Simulation summary

KHBr2 (space group R-3m), -3.6% uniaxial strain along [1-100], other dimensions held / r2SCAN (remark: without LO-TO splitting) / ω_max(Γ): 876 cm-1
triclinic CuGeF6 (space group P-1), -1.5% equibiaxial strain in (001), other strain components zero / MS-B86bl / calculated energy gap: 1.01 eV
Zn2SeTe (space group Pmm2) / ωB97X / calculated energy gap: 6.17 eV [measured: ZnSe0.5Te0.5 (alloy, F-43m): band gap 2.3 eV]
tetragonal TiIr2In (space group P4/mmm) / HISS+SOC / density of states within about 0.2 eV of the Fermi energy: 0.308 states/eV per atom / average vF: 6.058 10⁵ m/s
hexagonal ZrAuZn4 (space group P6/mmm), +1.6% equibiaxial strain in (11-20), other strain components zero / PBEsol (remark: without LO-TO splitting) / ω_max(Γ): 219 cm-1
Sc4Te7Se (space group P1) / HSE06 / V/N: 30.1 Å³ per atom
tetragonal Nb2Ag (space group I4/mcm) / r2SCAN / V/N: 18.2 Å³ per atom
CuBS2 (space group I-42d) / GW (G0W0@HSE06) / calculated energy gap: 2.80 eV [measured: optical gap 3.61 eV (at an unstated temperature, by diffuse reflectance, on a powder)]